Calculated properties

## Se2TaTe2W in P-6m2, No. 187
r²SCAN+rVV10 results
remark: doubtful: it includes the strain energy of another functional's geometry
ΔE_f: -0.50 eV atom⁻¹

## ordered Mg0.5Zn0.5 in Pm-3m, No. 221
LDA results
mean atomic volume: 16.4 Å³ per atom

## O6Sc2SrZr in P21/c, No. 14
MACE-MPA-0 (machine-learned potential) results
bulk modulus: 89 GPa

## C2SiTa in P63mc, No. 186, under biaxial strain of +1.5% in the (0001) plane
PET-MAD-S 1.6 (machine-learned potential) results
strain energy: 6.469 meV per atom
⟨σ_∥⟩ (tension positive): 5.442 GPa

## Ba2TiPbO6 in P4/mmm
MACE-MPA-0 (machine-learned potential) results
ΔE_f: -2.50 eV atom⁻¹

## CGeSi2 in P3m1, No. 156, -3.6% [0001] uniaxial strain, lateral dimensions fixed
WC results
electronic DOS in a window of about ±0.2 eV centered on the Fermi energy: 0.202 states/eV per atom
mean Fermi speed: 4.720 10⁵ m/s

## MgO3Zn2 in Cmc21, No. 36
MACE-MPA-0 (machine-learned potential) results
mean atomic volume: 12.3 Å³ per atom

## ordered Cs2Hf0.5Ti0.5Cl6 in R-3m, No. 166
PET-OMat-S (machine-learned potential) results
G_H: 3.77 GPa
VRH Young's modulus: 9.81 GPa
c11: 13.46 GPa
c12: 5.69 GPa
c13: 5.35 GPa
c33: 14.48 GPa

## Fe2Co2PtNi in P4mm, +2.4% biaxial strain in the (001) plane, other dimensions held
PBE results
magnetic moment: 1.68 μB/atom

## Sn3PtS6Se2 in Cm, at 1 GPa
PBE+D3(BJ) results
mean atomic volume: 21.4 Å³ per atom

## CuTi in P-6m2, No. 187
LDA results
ΔE_f: 0.08 eV atom⁻¹
lab value: CuTi (P4/nmm): formation enthalpy -19.2 kJ/mol, or -0.0995 eV/atom (powder, high-temperature calorimetry)

## wurtzite AlAs
PBE results
lowest ω_opt(Γ) (< 0 if imaginary): 70.79 cm^-1
average ε_∞: 9.476
n_∞ (orientational average): 3.078
lab value: AlAs (zincblende, F-43m): electronic permittivity 8.48, refractive index 3.2 (298 K)

## AlCoNiTa in P4mm, No. 99
PET-OMat-S (machine-learned potential) results
ΔE_f: -0.42 eV atom⁻¹

## CGe2Si3 in Imm2, No. 44
rSCAN results
electronic DOS in a window of about ±0.2 eV centered on the Fermi energy: 0.069 states/eV per atom

## fluorite-type PtGa2 in Fm-3m
r2SCAN results
mean atomic volume: 17.4 Å³ per atom
lab value: volume 17.21 Å³/atom (diffraction)

## PtTe in Fm-3m, No. 225
PBEsol results
remark: doubtful: it includes the strain energy of another functional's geometry
ΔE_f: -0.09 eV atom⁻¹